## PtI2 (P-1), Bi substituting for Pt, 1 in 12
PBEsol results
lattice constant a: 6.833 Å
lattice constant b: 6.955 Å
lattice constant c: 8.588 Å
mean distance from the doped site to its 4 nearest neighbours: 3.048 Å
change in volume per atom: 2.271 %

## Zr4Al2CN (P-3m1)
PBEsol results
lattice constant a: 3.263 Å
lattice constant c: 14.36 Å

## TiMo3S8 (P-6m2)
rVV10 results
lattice constant a: 3.251 Å
lattice constant c: 24.61 Å

## In4Sn3Pb (I-42m)
PBEsol results
lattice constant a: 8.289 Å
lattice constant c: 6.316 Å

## Co2PtNi3Si6 (Pm), Pd_Ni (site 1 of 3), Pd doping level: 16.7%
PBE results
lattice constant a: 5.724 Å
lattice constant b: 3.268 Å
lattice constant c: 7.928 Å
mean distance from the doped site to its 11 nearest neighbours: 2.681 Å
change in volume per atom: 1.925 %

## ZrTiS3Se (P3m1), As_Se, substituted fraction x = 1/4
r2SCAN+D3(BJ) results
lattice constant a: 3.555 Å
lattice constant c: 11.63 Å
mean distance from the doped site to its 3 nearest neighbours: 2.705 Å
change in volume per atom: -1.450 %

## Mo4SSe4Te3 (Pm), As substituting for Te (site 3 of 3), 1 in 6
rVV10 results
lattice constant a: 5.907 Å
lattice constant b: 3.411 Å
lattice constant c: 13.43 Å
mean distance from the doped site to its 3 nearest neighbours: 2.574 Å
change in volume per atom: -1.901 %

## Nb2O5 (Pbam)
r2SCAN results
lattice constant a: 5.483 Å
lattice constant b: 12.38 Å
lattice constant c: 3.546 Å

## La3ScGe3 (P-6m2)
PBE results
lattice constant a: 4.683 Å
lattice constant c: 10.64 Å
density: 5.585 g/cm³
mean distance to the nearest neighbour: 2.975 Å
shortest distance between two atoms: 2.704 Å

## TiNbSiGe (Pmmn)
PBE results
lattice constant a: 3.622 Å
lattice constant b: 4.647 Å
lattice constant c: 7.581 Å
density: 6.284 g/cm³
mean distance to the nearest neighbour: 2.584 Å
mean distance from Nb to its 12 nearest neighbours: 2.857 Å

## Mg3Zn3S5Se (P3m1), Au substituting for Zn (site 3 of 3), 1 in 9
PBEsol results
lattice constant a: 3.915 Å
lattice constant c: 19.45 Å
mean distance from the doped site to its 4 nearest neighbours: 2.514 Å
change in volume per atom: 0.554 %

## TaW3Se8 (Pmm2), Bi_Se (site 2 of 4), Bi doping level: 12.5%
PBE+D3(BJ) results
lattice constant a: 3.263 Å
lattice constant b: 13.42 Å
lattice constant c: 5.724 Å
mean distance from the doped site to its 3 nearest neighbours: 2.993 Å
change in volume per atom: 3.976 %

## GaAlSb2 (R3m), Si substituting for Ga, 1 in 7
LDA results
lattice constant a: 4.313 Å
lattice constant c: 21.19 Å
mean distance from the doped site to its 4 nearest neighbours: 2.623 Å
change in volume per atom: 0.644 %

## Co2Pd (P-6m2)
PBEsol results
lattice constant a: 2.595 Å
lattice constant c: 12.33 Å

## FeB4, slab cut parallel to the (010) plane, slab thickness of about 8 Å
PBEsol results
remark: doubtful
lattice constant a: 2.992 Å
lattice constant b: 4.479 Å
mean distance to the nearest neighbour: 1.739 Å
height between the outermost atoms: 7.303 Å

## BiSbTe3, nanosheet
PBEsol results
lattice constant a: 4.279 Å
lattice constant b: 7.435 Å
height between the outermost atoms: 7.458 Å

## TiSi2O6 (C222)
PBE results
lattice constant a: 5.178 Å
lattice constant b: 9.491 Å
lattice constant c: 5.856 Å

## As3P (R-3m)
PBEsol results
lattice constant a: 7.450 Å
lattice constant c: 9.810 Å
density: 5.403 g/cm³
mean distance to the nearest neighbour: 2.412 Å
shortest distance between two atoms: 2.412 Å

## GaAl2Sb3 (P3m1), Zn_Ga (site 1 of 2), substituted fraction x = 1/6
r2SCAN results
lattice constant a: 4.335 Å
lattice constant c: 21.57 Å
mean distance from the doped site to its 4 nearest neighbours: 2.636 Å
change in volume per atom: -0.259 %

## PbGeO4 (Cmmm)
PBE results
lattice constant a: 6.703 Å
lattice constant b: 6.848 Å
lattice constant c: 3.172 Å
density: 7.841 g/cm³
mean distance to the nearest neighbour: 1.971 Å
shortest distance between two atoms: 1.897 Å

## Hf3ZrO8 (Pmm2), Sc_Hf (site 2 of 2), substituted fraction x = 1/6
PBEsol results
lattice constant a: 3.579 Å
lattice constant b: 7.171 Å
lattice constant c: 5.113 Å
mean distance from the doped site to its 4 nearest neighbours: 2.090 Å
change in volume per atom: -0.056 %

## Fe3NiB4 (Pm), C_B (site 1 of 4), C doping level: 25%
PBEsol results
lattice constant a: 3.937 Å
lattice constant b: 2.841 Å
lattice constant c: 5.436 Å
mean distance from the doped site to its 2 nearest neighbours: 1.694 Å
change in volume per atom: -1.434 %

## HfO2 (P42/nmc), (001) biaxial strain, ε_∥ = -3%
PBE results
lattice constant a: 3.481 Å
lattice constant c: 5.342 Å

## AgInAsCl (P3m1)
r2SCAN results
lattice constant a: 4.286 Å
lattice constant c: 7.062 Å

## TiNbO4 (P-421m)
LDA results
lattice constant a: 4.671 Å
lattice constant c: 5.907 Å
density: 5.276 g/cm³
mean distance to the nearest neighbour: 1.967 Å
shortest distance between two atoms: 1.955 Å

## ThCr2Si2-type BaRh2As2, Sr_Ba, substituted fraction x = 1/5
r2SCAN results
lattice constant a: 4.049 Å
lattice constant c: 12.90 Å
mean distance from the doped site to its 20 nearest neighbours: 3.689 Å
change in volume per atom: -1.176 %

## Ga2AlPAs2 (I-4m2), Si substituting for Al, 1 in 5
PBEsol results
lattice constant a: 3.947 Å
lattice constant c: 16.79 Å
mean distance from the doped site to its 4 nearest neighbours: 2.379 Å
change in volume per atom: -0.345 %

## GeSi5N8 (Pm), Al substituting for Si (site 4 of 5), 1 in 10
PBEsol results
lattice constant a: 7.717 Å
lattice constant b: 2.952 Å
lattice constant c: 7.735 Å
mean distance from the doped site to its 4 nearest neighbours: 1.823 Å
change in volume per atom: 1.659 %

## InGa3Se4 (P3m1), Pb_Ga (site 2 of 3), substituted fraction x = 1/12
PBE+D3(BJ) results
lattice constant a: 3.877 Å
lattice constant c: 16.28 Å
mean distance from the doped site to its 4 nearest neighbours: 2.769 Å
change in volume per atom: 2.268 %

## La5Sn3I (P63/mcm)
r2SCAN results
lattice constant a: 9.789 Å
lattice constant c: 7.155 Å
density: 6.586 g/cm³
mean distance to the nearest neighbour: 3.332 Å
mean distance from I to its 8 nearest neighbours: 3.328 Å
experiment: a = 9.673, c = 6.987 Å (diffraction)

## BaSrZnAs2 (P3m1)
PBEsol results
lattice constant a: 4.375 Å
lattice constant c: 8.572 Å
density: 5.144 g/cm³
mean distance to the nearest neighbour: 2.861 Å
shortest distance between two atoms: 2.539 Å

## InGaAs2 (Cm)
PBE results
lattice constant a: 13.98 Å
lattice constant b: 4.217 Å
lattice constant c: 7.327 Å
density: 5.219 g/cm³
mean distance to the nearest neighbour: 2.542 Å
β of the conventional cell: 99.91 °